First-principles data

Al$_3$La$_2$O$_9$Y in No. 65, +3.6% equibiaxial strain in (001)
functional: SevenNet-0 (machine-learned potential)
energy relative to the unstrained cell: 27.99 meV/atom
mean in-plane stress, positive in tension: 10.96 GPa

ordered MgSe$_{0.25}$Te$_{0.75}$ in No. 25
functional: PBEsol
bulk modulus: 39 GPa

N$_4$NbTa$_2$Ti in No. 156, +1% equibiaxial strain in (0001)
functional: r²SCAN+SOC
density of states within about 0.4 eV of the Fermi level: 0.302 states/eV per atom

W3TaS5Se3 in P3m1
functional: optB88-vdW
density of states within about 0.4 eV of the Fermi level: 0.221 states/eV per atom

CaCu5-type Co$_5$La in No. 191, +0.8% equibiaxial strain in (11$\bar{2}$0)
functional: PBEsol
net magnetic moment: 1.1 μB/atom
expt.: unstrained Co5La (P6/mmm): saturation moment per atom = 1.22 μB

Cu$_3$In$_2$O$_6$Y in No. 12
functional: PET-OMAD-S (machine-learned potential)
volume: 14 Å³/atom

chalcopyrite silver aluminum diselenide, -3% equibiaxial strain in (110)
functional: PBE+D3(BJ)
calculated smallest direct gap: 1.319 eV
expt.: unstrained AgAlSe2 (I-42d): band gap = 2.55 eV

hafnium monosilicide (HfSi) in No. 65
functional: PBEsol
density: 10.13 g/cm³
mean distance to the nearest neighbour: 2.720 Å
lattice constant a: 3.868 Å
lattice constant b: 4.579 Å
lattice constant c: 3.824 Å
mean distance from the Hf site to its 12 nearest neighbours: 2.900 Å
expt.: HfSi (FeB type, Pnma): density = 10.27 g/cm³

Hf3Mo3CN5 in P2/m
functional: PBEsol
density of states within about 0.4 eV of the Fermi level: 0.393 states/eV per atom

germanium(IV) nitride (Ge$_3$N$_4$) in No. 159
functional: PBEsol
mean electron effective mass: 0.24 m_e

monoclinic Li2ScTaS4 in P2/m, #10, lattice parameters set to Li2ScTaSe4 values
functional: PBEsol
density of states within about 0.2 eV of the Fermi level: 0.454 states/eV per atom

Nb2BAs in P63/mmc, on the lattice of Nb2CAs
functional: PBEsol
density of states within about 0.2 eV of the Fermi level: 0.291 states/eV per atom

Al in Im-3m
functional: PBEsol
remark: doubtful
energy relative to the hcp structure: 71.22 meV/atom

AsGaInP in No. 6
functional: PBEsol
shortest distance from In to its first shell of neighbours: 2.529 Å
longest distance from In to its first shell of neighbours: 2.626 Å

MgN$_2$Zn$_2$ in No. 164
functional: PET-OMAD-S (machine-learned potential)
volume: 11 Å³/atom

Br$_4$F$_2$Mg$_3$ in No. 139, +2.4% equibiaxial strain in (001)
functional: PET-MAD-S 1.6 (machine-learned potential)
energy relative to the unstrained cell: 5.350 meV/atom
mean in-plane stress, positive in tension: 1.323 GPa

CdCo$_4$Mn$_3$O$_{12}$ in No. 204
functional: PBE+U
formation energy: -1.5 eV/atom

lithium gallium oxide (LiGaO$_2$) in No. 123, +1.6% uniaxial strain parallel to [001]
functional: GW (G₀W₀@PBEsol)
calculated smallest direct gap: 3.276 eV
expt.: unstrained LiGaO2 (Pna21): band gap = 5.6 eV (powder, optical band gap)

Ge$_{11}$Sn in No. 156
functional: GFN1-xTB (tight binding)
bulk modulus: 68 GPa

BrCs$_2$F in No. 166
functional: r²SCAN+D3(BJ)
remark: doubtful: it includes the strain energy of another functional's geometry
formation energy: -2.5 eV/atom

CdLi$_2$Pb in No. 216
functional: PBE+D3(BJ)
density of states within about 0.2 eV of the Fermi level: 0.169 states/eV per atom

W3MoTe8 in P-6m2, +1.5% biaxial strain in the (0001) plane
functional: rev-vdW-DF2
strain normal to the (0001) plane: -0.748 %

Hf2TaNi2Si3 in Cm, -1.6% biaxial strain in the (001) plane
functional: PBE
density of states within about 0.4 eV of the Fermi level: 0.431 states/eV per atom

BrCa$_2$ClH$_2$ in No. 99, (001) in-plane biaxial strain of -3%, no out-of-plane cell relaxation
functional: r²SCAN+D3(BJ)
calculated band gap: 4.3 eV

Al3AsSb2 in P3m1, +3% biaxial strain in the (11-20) plane, other dimensions held
functional: PBE0
calculated band gap: 1.3 eV

MnSb2Se4 in C2/m, spins alternating (001) planes
functional: HSE03
net magnetic moment: 0.0 μB/atom

GeSi$_5$ in No. 44, +2% uniaxial strain parallel to [001]
functional: PBEsol
remark: without LO-TO splitting
highest zone-center phonon frequency: 494 cm-1

L10 NiFe in P4/mmm, +3% biaxial strain in the (100) plane
functional: PBEsol
net magnetic moment: 1.6 μB/atom
expt.: unstrained Fe0.5Ni0.5 (alloy, Fm-3m): saturation moment per atom = 1.56 μB (single crystal, 300 K, disordered, volume magnetization)

SiGe in P3m1, -0.5% uniaxial strain along [1-100]
functional: PET-OMat-S+D3(BJ) (machine-learned potential)
volume: 21 Å³/atom

CoPt$_3$Si$_8$ in No. 65
functional: MACE-MPA-0 (machine-learned potential)
volume: 16 Å³/atom

CaFeReO6 in Pc
functional: PBE+U
formation energy: -2.3 eV/atom

m-zirconium oxide, +1.5% equibiaxial strain in (001)
functional: rigid-ion Morse (force field)
energy relative to the unstrained cell: 8.742 meV/atom
mean in-plane stress, positive in tension: 7.842 GPa